DFT results

hexagonal Al3C3Sc (P6_3/mmc), uniaxial strain ε = +0.5% along [0001] | CHGNet 0.3.0 (machine-learned potential) | cell volume per atom 12 A^3/atom; vs observed: unstrained Al3C3Sc (P63/mmc): volume 11.68 Å³/atom (diffraction)
alpha-O2Pt (P-3m1), +3.6% isotropic strain within the (0001) plane | rVV10 | strain energy per atom 36.32 meV atom⁻¹ | average in-plane stress (σxx + σyy)/2 (tensile > 0) 13.66 GPa
trigonal ordered Si0.5Ge0.5 (P-3m1), +1.6% isotropic strain within the (11-20) plane | DFT (PBE) (remark: without LO-TO splitting) | highest Γ-point phonon frequency 459 cm-1; vs observed: Si0.5Ge0.5 (diamond-type random alloy, Fd-3m): highest zone-centre phonon 490 cm⁻¹ (film, 300 K, Raman scattering)
tetragonal Ba2O6SnTi (P4/mmm), under 3 GPa | DFT (PBE) | ΔV/V0 -1.917 %
rhombohedral S2Ti3 (R32) | PET-OMat-S (machine-learned potential) | formation energy -0.9 eV per atom
rhombohedral BiNaS2 (R-3m), -1.5% isotropic strain within the (0001) plane | GLLB-SC | computed lowest direct band-gap energy E_dir 3.055 eV; vs observed: BiNaS2 (alloy, Fm-3m): band gap 1.4 eV (nanostructure, optical absorption)
cubic CoGePt (F-43m) | PET-OMat-S (machine-learned potential) | arithmetic mean of the Voigt and Reuss shear moduli 45.12 GPa | Hill-averaged Young's modulus 124.2 GPa | C11 223.7 GPa | C12 153.2 GPa | C13 124.4 GPa | C33 253.8 GPa
tetragonal CoRuSi2 (P4/mmm), under 3 GPa | DFT (PBE) | electronic DOS in a window of about ±0.2 eV centered on the Fermi energy 0.452 states/eV per atom
orthorhombic ordered In0.25Ga0.75As (Amm2) | SevenNet-0 (machine-learned potential) (remark: without LO-TO splitting) | highest Γ-point phonon frequency 218 cm-1
hcp Co (P6_3/mmc), +1.6% isotropic strain within the (0001) plane | DFT (r2SCAN) (remark: doubtful) | strain energy per atom 7.917 meV atom⁻¹
Fe3Au (Pm-3m) | DFT (LDA) (remark: without LO-TO splitting) | highest Γ-point phonon frequency 274 cm-1
trigonal Se2V (P-3m1), +2.25% equibiaxial strain in (0001), other strain components zero | PBE+D3(BJ) | electronic DOS in a window of about ±0.4 eV centered on the Fermi energy 0.651 states/eV per atom | maximum atom-resolved spin moment 0.633 μ_B | strain energy per atom 7.855 meV atom⁻¹ | average in-plane stress (σxx + σyy)/2 (tensile > 0) 2.999 GPa
tetragonal ordered NaCaAs0.5Sb0.5 (P4mm) | DFT (PBE) | cell volume per atom 33 A^3/atom
HfTa2Nb2C5 (Imm2), +3% biaxial strain in the (001) plane, other dimensions held | DFT (LDA) | electronic DOS in a window of about ±0.2 eV centered on the Fermi energy 0.321 states/eV per atom
trigonal BiInS2 (P3m1) | HSE06@PBE | computed lowest direct band-gap energy E_dir 2.212 eV
triclinic ordered Si0.5Ge1.5N2O (P1) | DFT (PBE) | lowest ω_opt(Γ) (< 0 if imaginary) 147.1 cm-1
tetragonal AlLa2O6Ru (P4/mmm) | SevenNet-l3i5 (machine-learned potential) | formation energy -2.6 eV per atom
orthorhombic BiLa4Sb (Fmm2) | r2SCAN+SOC | electronic DOS in a window of about ±0.4 eV centered on the Fermi energy 1.079 states/eV per atom
CoNi2Cu2 (R3m) | DFT (PBE) | computed VBM–CBM gap 0.0 eV
orthorhombic B3CrMgO7 (Cmme) | PBE+U | formation energy -2.7 eV per atom
tetragonal AlN3Sc2 (I4/mmm), +2.4% isotropic strain within the (110) plane | DFT (PBE) | εzz (z normal to the (110) plane) -1.412 %
cubic AlCTi3 (Pm-3m) | RPBE | electronic DOS in a window of about ±0.2 eV centered on the Fermi energy 0.572 states/eV per atom
tetragonal Bi2ClLuO4 (P4/mmm) | DFT (r2SCAN) | C13 32.55 GPa | C33 93.81 GPa | C44 25.87 GPa | νH 0.270 | polycrystalline longitudinal elastic wave velocity vl 4.016 km/s | shear sound speed (polycrystalline) 2.253 km/s
orthorhombic AuClTe2 (Cmcm), under 1.5 GPa | DFT (r2SCAN) (remark: doubtful) | electronic DOS in a window of about ±0.2 eV centered on the Fermi energy 0.070 states/eV per atom